{"compound": "Sr2MnFeO6", "space_group": "P4/mmm", "system": "Va_{Sr}⁰, calculated in a cell of 40 atoms", "method": "DFT-r2SCAN", "average outward displacement of the defect's nearest neighbors [Å]": 0.073, "maximum change in position of a host atom [Å]": 0.128}
{"compound": "MgCdZnTe3", "space_group": "Imm2", "system": "(010) surface, 11.2 Å thin film", "method": "r2SCAN+rVV10", "surface energy γ [J m-2]": 0.42}
{"compound": "Ge4SSe3", "space_group": "Pc", "method": "r2SCAN+rVV10", "calculated largest energy gap near the Fermi level [eV]": 1.124, "calculated energy separation between the highest filled and lowest empty states [eV]": 1.124, "measured": "GeS0.25Se0.75 (alloy, Pnma): band gap 1.27 eV (nanostructure, diffuse reflectance)"}
{"compound": "ordered Sc2LiAl1.5Ga0.5", "space_group": "Amm2", "method": "PET-OMAD-S (machine-learned potential)", "polycrystalline transverse sound velocity [km s⁻¹]": 3.142, "Debye temperature (elastic) [K]": 387.1}
{"compound": "NiAs-type NbS", "space_group": "P63/mmc", "method": "optB88-vdW", "density of states N(E) averaged over approximately EF ± 0.4 eV [states/eV per atom]": 0.635}
{"compound": "orthorhombic AgInS2", "system": "(100) surface, 14.0 Å thin film", "method": "r2SCAN+D4", "ionization potential [eV]": 5.91}
{"compound": "BaY4In5", "space_group": "P4/mmm", "system": "(110) surface, 10.7 Å film", "method": "DFT-r2SCAN", "avg. NN distance rNN [Å]": 3.250, "film thickness t from the outermost nuclear positions [Å]": 9.150, "minimum distance between any two atoms [Å]": 3.161}
{"compound": "Ba2Pd4SbBi3", "space_group": "C222", "system": "Ge_{Bi} (4-fold site), 1 of 9 replaced", "method": "SevenNet-l3i5 (machine-learned potential)", "energy of substitution [eV]": -0.14}
{"compound": "ordered MgSc2Sn1.5Si0.5", "space_group": "Amm2", "method": "DFT-r2SCAN", "D_calc [g/cc]": 4.593, "avg. NN distance rNN [Å]": 2.801, "a-axis length [Å]": 4.132, "b-axis lattice constant [Å]": 10.39, "c [Å]": 10.32, "average bond length from Sn to its 9 closest atoms [Å]": 2.968}
{"compound": "BaLaNO", "space_group": "R3m", "system": "(11-20) surface, 7.5 Å thin film", "method": "r2SCAN+rVV10", "ionization potential [eV]": 2.24}
{"compound": "VIr3", "space_group": "P6_3/mmc", "method": "HSE12s", "density of states N(E) averaged over approximately EF ± 0.2 eV [states/eV per atom]": 0.288}
{"compound": "CoAl2", "space_group": "Fm-3m", "method": "LDA (VWN)", "density of states N(E) averaged over approximately EF ± 0.4 eV [states/eV per atom]": 0.591}